Computed values

Compound, Symmetry, Case, experimental value, Method, Remark, Result
Fe1 Mn1 Ni6, P4/mmm, -1.5% (110) biaxial strain, -, PET-OMat-S (machine-learned potential), -, "energy relative to the unstrained cell 5.797 meV/atom; mean in-plane stress, positive in tension -5.586 GPa"
Ga2TeSe, P3m1, -, -, PBE+D3(BJ), -, density 5.265 g/cm³; mean distance to the nearest neighbour 2.511 Å; lattice constant a 3.934 Å; lattice constant c 32.56 Å
Pb2HfTiO6, P4/mmm, started as P4/mmm, -, PBEsol0, -, calculated band gap 3.5 eV
Bi1 In1 Se1 Te2, -, two-dimensional structure, -, GGA-PBE, doubtful, ionization potential 5.6 eV
Cd1 Mn1 Te2, Cmmm, -1% (100) biaxial strain, -, CHGNet 0.3.0 (machine-learned potential), -, volume 27 Å³ per atom
TiWO5, Amm2, -2.4% biaxial strain in the (001) plane, -, PET-OMAD-S (machine-learned potential), -, "energy relative to the unstrained cell 23.37 meV/atom; mean in-plane stress, positive in tension -11.52 GPa"
S1 Se6 Te1 W4, Cm, -1.5% (100) biaxial strain, -, PET-OMat-S+D3(BJ) (machine-learned potential), -, "energy relative to the unstrained cell 6.213 meV/atom; mean in-plane stress, positive in tension -3.362 GPa"
Ga1 In2 N5 Sc2, R3m, -0.5% (0001) biaxial strain, -, GGA-PBEsol, -, strain normal to the (0001) plane 0.255 %
LiNbO3-type lithium metatantalate, -, -, volume 10.56 Å³/atom (diffraction), GGA-PBEsol, -, volume 10 Å³ per atom
gadolinium sesquioxide, P-4m2, -, -, r²SCAN, -, largest spin moment on one atom 6.836 μB
Co4 Si4 Tb1 Y3, P4mm, -, -, GGA-PBE, -, volume 18 Å³ per atom
NaBiF2Br2, P4mm, "+2% biaxial strain in the (001) plane, other dimensions held", -, GGA-PBE, without LO-TO splitting, highest zone-center phonon frequency 266 cm⁻¹
HfNbTi2O8, Pm, +3.6% shear strain between [100] and [010], -, GGA-PBE, -, mean distance to the nearest neighbour 1.986 Å; shortest distance from Nb to its first shell of neighbours 1.958 Å; longest distance from Nb to its first shell of neighbours 2.068 Å
Hf3 O8 Zr1, I-42m, -, -, GGA-PBE, -, mean electron effective mass 0.91 electron masses
As3 Cd4 Cu1, P-6m2, at a pressure of 6 GPa, -, GGA-PBEsol, -, lattice constant a 4.656 Å; lattice constant c 8.269 Å; density 7.895 g/cm³; mean distance to the nearest neighbour 2.701 Å; shortest distance from Cd to its first shell of neighbours 2.636 Å; longest distance from Cd to its first shell of neighbours 3.077 Å
Hf1 Nb2 O8 Ti1, Cmm2, -, -, GGA-PBEsol, -, lattice constant a 6.731 Å; lattice constant b 6.736 Å; lattice constant c 6.126 Å; density 6.458 g/cm³; mean distance to the nearest neighbour 2.013 Å; shortest distance from Nb to its first shell of neighbours 1.991 Å
Al1 Pt1, P4/mmm, -, -, PET-OMat-S (machine-learned potential), -, volume 15 Å³ per atom
K1 O6 Ru2 Sc1, I-42m, -, -, SevenNet-l3i5 (machine-learned potential), without LO-TO splitting, highest zone-center phonon frequency 654 cm⁻¹
Cd1 Co1 Te2, Cm, -, -, PET-OMat-S (machine-learned potential), doubtful, elastic Debye temperature 160.0 K
As1 In4 N3, P-43m, "ε_[001] = -0.75%, uniaxial", -, DFT-LDA, -, volume 18 Å³ per atom
Cu1 O2 Sn1, -, two-dimensional structure, -, PBE+D3(BJ), -, density of states within about 0.2 eV of the Fermi level 0.238 states/eV per atom
Hg1 Se2 Sn1, P4/mmm, at a pressure of 1.5 GPa, -, LAK, -, density of states within about 0.2 eV of the Fermi level 0.235 states/eV per atom; mean Fermi velocity 8.133 10⁵ m/s
trimagnesium diphosphide, P-3m1, -, -, PBE+D3, -, mean electron effective mass 0.34 electron masses
Ge1 Ir3 La1 Si1, P6/mmm, -4.5% (0001) biaxial strain, -, PET-OMat-S (machine-learned potential), -, volume 17 Å³ per atom
Al2 Si2 Sr1, P-3m1, at a pressure of 2 GPa, -, TPSS, -, volume 22 Å³ per atom
Al1 N4 Sc2 Y1, Cm, +1.5% (100) biaxial strain, -, PBE0, -, calculated smallest direct gap 3.135 eV
Co4 Ge1 Si3, R3, "ε_[11-20] = +2%, uniaxial", -, GGA-PBE, -, volume 11 Å³ per atom
C2 Hf1 Nb1, P4/mmm, -, -, GGA-PBE, -, bulk modulus 270 GPa
zinc-blende aluminium antimonide, -, -4.5% (001) biaxial strain, unstrained AlSb (F-43m): volume 28.86 Å³/atom (diffraction), GGA-PBE, -, volume 29 Å³ per atom
O6 Sn1 Sr2 Zr1, Amm2, -, -, MACE-MPA-0 (machine-learned potential), -, shear modulus (Hill average) 53.04 GPa; Young's modulus (Hill average) 140.6 GPa; Poisson's ratio (Hill average) 0.326; longitudinal speed of sound in a polycrystal 6.066 km/s; transverse speed of sound in a polycrystal 3.086 km/s; elastic Debye temperature 423.7 K
α-trigermanium tetranitride, -, at a pressure of 4 GPa, "Ge3N4 (α, P31c) at ambient pressure: a = 8.202, c = 5.941 Å, density 5.25 g/cm³", GGA-PBEsol, -, lattice constant a 8.169 Å; lattice constant c 5.909 Å; density 5.329 g/cm³; mean distance to the nearest neighbour 1.824 Å; shortest distance from N to its first shell of neighbours 1.817 Å; longest distance from N to its first shell of neighbours 1.840 Å
Ca1 Fe2 O6 Pb1, P4/mmm, -, -, GGA-PBE, -, density of states within about 0.2 eV of the Fermi level 0.227 states/eV per atom; spin polarisation near the Fermi level -26.00 %; largest spin moment on one atom 2.918 μB